WC predicts that a slab cut parallel to the (110) plane of GaGe2Bi (about 8 Å thick, with Sb for the outermost Bi) has a calculated band gap of 0.00 eV.

HSE06 predicts that the (11-20) surface of In5P3As2 (R-3m, no. 166) (7.8 Å film) has a calculated band gap of 0.00 eV. In the lab, In5P3As2 (alloy, F-43m) shows a band gap of 0.93 eV (film, 4 K, photoluminescence).

LDA predicts that a (001) film of Pd2Al (about 15 Å thick, with Au for the outermost Pd) has a calculated band gap of 0.00 eV.

PBEsol gives the (10-10) surface of titanium platinum germanide Ti6PtGe2 (P-62m, no. 189) (6.2 Å film) a calculated band gap of 0.00 eV.

HSE06 gives the (001) surface of CaSe2O5 (C2/c) (13.4 Å film) a calculated band gap of 4.95 eV.

r2SCAN predicts that V4ZnGeC2 (P-6m2, no. 187) has a calculated band gap of 0.00 eV.

HSE06 predicts that the (001) surface of tungsten phosphide WP4 (C2/c, no. 15) (10.9 Å film) has a calculated band gap of 0.00 eV.

r²SCAN-L predicts that the (100) surface of WRhPtNi intermetallic (I-4m2, no. 119) (9.5 Å film) has a calculated band gap of 0.00 eV.

HSE06 predicts that the scandium copper telluride Sc6CuTe2 (P-62m, no. 189) has a calculated band gap of 0.00 eV.

LDA gives WReS3Se (Cm) a calculated band gap of 0.00 eV.

HSE06 gives the (001) surface of cubic NaO3Cl (9.9 Å film) a calculated band gap of 7.00 eV.

HSE06 predicts that the (110) surface of SnPtO4 (I41md) (9.3 Å film) has a calculated band gap of 1.91 eV.